First-principles data

Task: estimate the rev-vdW-DF2 result for LiTlBr2Cl2 [Cm].
Answer: theoretical minimum direct band gap 1.263 eV

Q: What does PBEsol give for orthorhombic HfNi3 [#59]?
A: The mean density of states in a window of roughly ±0.2 eV centred on EF is 0.458 states/eV per atom, the polycrystalline shear modulus in the Voigt-Reuss-Hill approximation is 76.41 GPa, the isotropic Young's modulus in the Voigt–Reuss–Hill (VRH) scheme is 203.1 GPa, the Poisson's ratio (Voigt–Reuss–Hill average) is 0.329, the polycrystalline P-wave velocity is 5.055 km s⁻¹ and the transverse sound velocity vt of the polycrystalline aggregate is 2.553 km s⁻¹.

Task: estimate the PBEsol result for LaCuGe [P63/mmc].
Answer: mean density of states in a window of roughly ±0.2 eV centred on EF 0.354 states/eV per atom

Q: What does r2SCAN give for Hf4NiPd7Pb4 [P-43m]?
A: The volume is 18.1 A^3/atom.

Q: What does MACE-MPA-0 (machine-learned potential) give for CoAl2 [Fm-3m]?
A: The volume is 14.8 A^3/atom.

Task: estimate the r2SCAN result for cubic BiFeO6Pb2 [#225] (remark: doubtful).
Answer: maximum site-projected spin moment 4.034 μB

Q: What does r2SCAN give for orthorhombic CuIrNbRu [#47] ((001) in-plane biaxial strain of +2.4%, no out-of-plane cell relaxation)?
A: The theoretical VBM–CBM gap is 0.00 eV.

Q: What does r2SCAN+D3(BJ) give for TiPtTe4 [P2/m] (at 1.5 GPa)?
A: The unit-cell parameter a is 5.893 Å, the cell length b is 3.919 Å, the c lattice constant is 6.718 Å, the density ρ is 8.064 g/cc and the mean distance to the closest neighbouring atom is 2.710 Å.

Q: What does HSE06 give for tetragonal Al5SiTe4 [#87]?
A: The theoretical VBM–CBM gap is 0.00 eV.

Q: What does HSE06 give for hexagonal Mg2O5Y2 [#194] (remark: doubtful: it includes the strain energy of another functional's geometry)?
A: The formation energy per atom is -3.15 eV atom⁻¹.

Task: estimate the PET-OMAD-S (machine-learned potential) result for monoclinic SSbSc4SeTe [#10].
Answer: formation energy per atom -1.49 eV atom⁻¹

Q: What does HSE06 give for rhombohedral Cl6LiNaPb2 [#146] (R3-type order, 38% pairs of dissimilar atoms)?
A: The volume is 27.8 A^3/atom.

Q: What does PET-OMat-S (machine-learned potential) give for Ag2HfS2Se [C2/m]?
A: The volume is 23.7 A^3/atom.

Task: estimate the PBEsol result for tetragonal Co2FeGe [#123] ((001) in-plane biaxial strain of +1.6%, no out-of-plane cell relaxation).
Answer: net magnetization 1.34 Bohr magnetons per atom
When unstrained Co2FeGe (full-Heusler, Fm-3m) is measured, the saturation moment per atom is 1.425 μB.

Q: What does PBEsol give for hexagonal Bi2Mn6P [#189] (remark: doubtful: it relaxed to a cell whose proportions differ from the given one's by over 8%)?
A: The theoretical VBM–CBM gap is 0.00 eV.

Q: What does r2SCAN give for monoclinic As2In5P3 [#5]?
A: The unit-cell parameter a is 13.38 Å, the cell length b is 5.986 Å, the c lattice constant is 9.462 Å, the density ρ is 5.060 g/cc, the mean distance to the closest neighbouring atom is 2.576 Å and the angle β between the conventional lattice vectors a and c is 135.0 °.